Calculated properties

Formula  Space group  Case  expt.  Theory  Remark  Result
SrCeN2  R-3m  -  -  PET-OMat, on slabs that it relaxed and DFT didn't  -  area-weighted surface energy ⟨γ⟩ from the Wulff construction (MLIP-relaxed slabs, no DFT relaxation) 0.57 J/m2; surface area contribution of the main facet family to the equilibrium morphology (slabs optimised with an ML potential alone) 100 %; equilibrium crystal shape (ECS) flatness with MLFF-only slab relaxation 1; elongation of the equilibrium crystal shape from slabs relaxed only with a machine-learning interatomic potential 1.01; sphericity of the equilibrium crystal shape (MLIP-only slab relaxation) 0.81
ZrBr  #166  -  -  rev-vdW-DF2  -  magnetic moment 0.0 μB/atom
ZnO  P42/mnm  -  ZnO (P63mc): saturation moment per atom 0.0045 μB (298 K, defect-induced, 480 nm sputtered oxygen-tuned film; thicker films diamagnetic, SQUID magnetometry)  r2SCAN  -  magnetic moment 0.0 μB/atom
InAlS3  #62  -  -  r2SCAN+rVV10  -  ρ 3.46 g/cm^3; cohesive energy 4.13 eV/atom
RhSbS(110) surface  #31  -  -  r2SCAN+rVV10  -  VBM depth below vacuum 5.1 eV
CrOBr  #59  -  volume 17.40 Å³/atom (diffraction)  r2SCAN+rVV10  -  mean atomic volume 17 Å³/atom
Cs2CaSnCl6  #225  -  -  the study of doping limits (r2SCAN+rVV10, against HSE06's band edges)  -  p-type pinning energy relative to the VBM 1.07 eV
MgAuGa(11-21) surface  #189  -  -  r2SCAN  -  E_surf 0.8 J/m2
AcIr4B4  #86  -  -  r2SCAN  -  ρ 14.28 g/cm^3; decomposition energy ΔE_d (compound minus competing phases) -2 meV per atom; cohesive energy 6.89 eV/atom; total DOS at the Fermi energy 0.27 per eV per atom
ThGa2  I41/amd  (110) surface  -  PBE  -  work function φ 3.7 eV
threefold vacancy beside Ta and Al in HfO2 at Δμ(O) = −3 eV  -  -  -  VASP (HSE06 single points, Freysoldt)  Fermi level 2 eV below the conduction edge  formation energy E_f 3.92 eV
NbVC2  R-3m  -  -  r2SCAN  the magnetic order is undecided  largest local moment 0.35 Bohr magnetons; μ_0M 0.00 T; spin polarization ratio at the Fermi energy (absolute value) 0.0 %; ferromagnetic stabilization energy relative to the lowest competing magnetic order -1 meV per magnetic atom
Rb2Ba2Te3  #199  -  -  TASK  -  computed direct–fundamental bandgap difference (TASK) 0.00 eV
Ca3O2(OH)2  R-3m  -  -  DD-r2SCANH  -  computed band gap 7.5 eV
cubic perovskite AgMgF3  Pm-3m  -  -  r2SCAN  -  modulus of rigidity 44 GPa; E 115 GPa
Y3NiGa  C2/m  interstitial H  -  r2SCAN  -  E_b of one added H atom 1.11 eV; relaxation volume of one H interstitial 1.4 Å^3; change in the cell's net magnetic moment due to a single hydrogen interstitial -0.93 Bohr magnetons
AcAlSi  #74  -  -  r2SCAN  -  mean atomic volume 25 Å³/atom
InP: the InP(110) surface with 1 Cl, 1 S and 2 H added, structure 915f05  -  -  -  Ours   (PBEsol)  -  energy change from the start -0.61 eV
Te2I  #12  -  -  rev-vdW-DF2  -  E_f 0.0 eV/atom
GaIn3P2As2 grown cation-first on AlGaAsSb that is strained by −0.9%  -  -  -  PBEsol  -  magnitude of the barrier strain 0.442 %
Ca2IrBe  #164  -  -  r2SCAN  -  E_f -0.3 eV/atom
La3AsS3  #5  -  -  r2SCAN+rVV10  -  ρ 5.68 g/cm^3; cohesive energy 5.92 eV/atom
NiSi2  Fm-3m  (311) surface, no spin  -  r2SCAN+rVV10  -  E_surf 1.6 J/m2
BaAs4O7  #191  -  -  HSE06  -  computed minimum direct band gap 1.86 eV
NV⁻ in diamond with cap Ge at (−1.6, +0.1, −0.5)% strain  -  -  -  Ours   (PBE, 216 sites)  -  spin-Hamiltonian parameter D 2226 MHz
triethyltin dimethylamide at a temperature of 120 °C  -  -  -  B3LYP-D3(BJ)  -  transition-state energy on oxide -0.62 eV; energy change for the reaction on oxide -0.79 eV
Pa3In  #139  -  -  r2SCAN+rVV10  -  mean atomic volume 24 Å³/atom
Na3YO2(OH)2  #166  -  -  HSE06  -  computed band gap 5.5 eV
SrAl4  #139  -  density 2.948 g/cm³ (X-ray density)  r2SCAN  -  ρ 2.92 g/cm^3; cohesive energy 3.49 eV/atom; total DOS at the Fermi energy 0.247 per eV per atom
RbY2F7  #65  -  -  r2SCAN+U ΔSCF, scaled to measurement  -  estimated lowest Eu²⁺ 4f→5d absorption energy 3.19 eV
ThMnGe  #129  -  -  PBE  -  largest local moment 2.75 Bohr magnetons; μ_0M 0.00 T; spin polarization ratio at the Fermi energy (absolute value) 0.0 %; ferromagnetic stabilization energy relative to the lowest competing magnetic order -48 meV per magnetic atom
NaReN2  #160  -  -  r2SCAN  -  E_f -0.5 eV/atom